## Ag6BiSbTe4Se4 (P1)
DFT-PBEsol results
volume: 29.5 Å³/atom

## ZnHF (Pmn2_1, orthorhombic), lattice parameters set to MgHF values
LAK results
computed band gap: 2.74 eV

## Ag2InGaTe4 (I-42m, tetragonal)
DFT-r2SCAN results
shear modulus (Hill average): 15.73 GPa
Young's modulus (Hill average): 42.20 GPa
elastic constant C11: 56.37 GPa
elastic constant C12: 38.67 GPa
elastic constant C13: 37.60 GPa

## Ti2NbSiGe5 (C2), at 4 GPa
HSE03 results
computed band gap: 0.00 eV

## V2CrMn3 (R-3m, rhombohedral), lattice parameters set to Mo2CrMn3 values
HSE12s results
computed band gap: 0.00 eV

## zircon-type scandium orthovanadate (I4_1/amd, tetragonal), ε_biax = +1.5% in the (110) plane
MACE-MPA-0 (machine-learned potential) results
volume: 12.4 Å³/atom
experiment: unstrained ScVO4 (I41/amd): volume 11.79 Å³/atom (296 K, diffraction)

## MgLi3 (Pm-3m, cubic)
DFT-HSE06 results
volume: 20.4 Å³/atom

## Ba2SrNb3O9 (Cmmm, orthorhombic)
vdW-DF-C09 results
formation energy: -3.21 eV/atom

## Ta4CoW5 (P4/mmm, tetragonal)
PET-OMat-S (machine-learned potential) results
elastic constant C44: 66.42 GPa
Poisson's ratio (Hill average): 0.367
longitudinal speed of sound in a polycrystal: 4.404 km/s
transverse speed of sound in a polycrystal: 2.016 km/s
elastic Debye temperature: 266.2 K

## Cd2Zn4S5Te (P3, trigonal), ε_biax = -3% in the (0001) plane
PET-OMat-S (machine-learned potential) results
energy relative to the unstrained cell: 15.76 meV/atom
mean in-plane stress, positive in tension: -3.701 GPa

## Sc2InGa2N5 (P-1, triclinic)
DFT-r2SCAN results
formation energy: -0.89 eV/atom

## Nb2V3Ru3 (Cmmm, orthorhombic)
DFT-r2SCAN results
volume: 14.5 Å³/atom

## C10H8N2S (P-1, triclinic)
r2SCAN+D3(BJ) results
mean electron effective mass: 2.60 m_e

## CrPt2In (P4/mmm, tetragonal)
DFT-r2SCAN results
largest spin moment on one atom: 3.786 μB

## USn (R-3m)
DFT-PBEsol results
remark: without LO-TO splitting
highest zone-center phonon frequency: 151 cm-1

## ε-Cu3Sn (Pmmn, orthorhombic), applied [100]–[010] shear of +3.6%
DFT-r2SCAN results
computed band gap: 0.00 eV
experiment: unstrained Cu3Sn (phase not stated): band gap 0 eV (a metal, no gap)

## WIr8 (I4/mmm, tetragonal)
DFT-r2SCAN results
lowest optical phonon at the zone centre (negative if imaginary): 103.9 cm⁻¹

## Ge2Si5C (P3m1, trigonal)
DFT-HSE06 results
remark: doubtful: it includes the strain energy of another functional's geometry
formation energy: 0.30 eV/atom

## Ba4Zr3Se10 (I4/mmm), on the lattice of Ba4Zr3S10
DFT-HSE06 results
computed smallest direct gap: 0.574 eV

## Rb2SiH6 (Fm-3m), -3% biaxial strain in the (111) plane
DFT-HSE06 results
mean electron effective mass: 0.44 m_e

## Li2CuSbS4 (Pc), +2% biaxial strain in the (001) plane, other dimensions held
DFT-r2SCAN results
onset of strong absorption (10 per μm): 1.653 eV
reflectance at 589 nm: 20.02 %
refractive index at 589 nm: 2.116
extinction coefficient at 589 nm: 0.934
refractive index at 193 nm: 2.159
extinction coefficient at 193 nm: 1.806

## Cs2SnF2Br2Cl2 (Fmmm, orthorhombic)
PET-MAD-S 1.6 (machine-learned potential) results
lowest optical phonon at the zone centre (negative if imaginary): -32.23 cm⁻¹

## Cs2NaYbCl6 (Fm-3m)
DFT-PBEsol results
volume: 29.5 Å³/atom

## RuCo2NiAl4 (P4/mmm, tetragonal)
DFT-PBEsol results
formation energy: -0.63 eV/atom

## KBi2NbO6 (C2/m, monoclinic)
MS2 results
computed band gap: 3.02 eV

## ScPt2Cd (P4/mmm), at 20 GPa
SCAN results
density of states within about 0.2 eV of the Fermi level: 0.225 states/eV per atom
mean Fermi velocity: 9.114 10⁵ m/s

## tetragonal calcium titanium trioxide, uniaxial strain ε = -0.75% along [001]
rigid-ion Morse (force field) results
energy relative to the unstrained cell: 0.451 meV/atom
uniaxial stress, positive in tension: -1.728 GPa

## Co3CuAl4 (P2/m, monoclinic)
DFT-r2SCAN results
shortest distance from Co to its first shell of neighbours: 2.395 Å
longest distance from Co to its first shell of neighbours: 2.919 Å

## sodium uranate(V) (NaUO3) (Pm-3m, cubic)
PBEsol+U results
net magnetic moment: 0.20 μB/atom

## K2BaIrO4 (I-4m2, tetragonal), (001) biaxial strain, ε_∥ = +2%, ε_⊥ = 0
DFT-PBEsol results
net magnetic moment: 0.00 μB/atom

## BaPbTiSe4 (P2_1/m, monoclinic)
vdW-DF3-opt1 results
remark: doubtful
hole mass (harmonic mean over directions): 1.122 m_e

## LiHfPtGa (F-43m, cubic)
HSE12s results
computed smallest direct gap: 2.476 eV
hole mass (harmonic mean over directions): 0.522 m_e
median energy of the optical transitions: 3.827 eV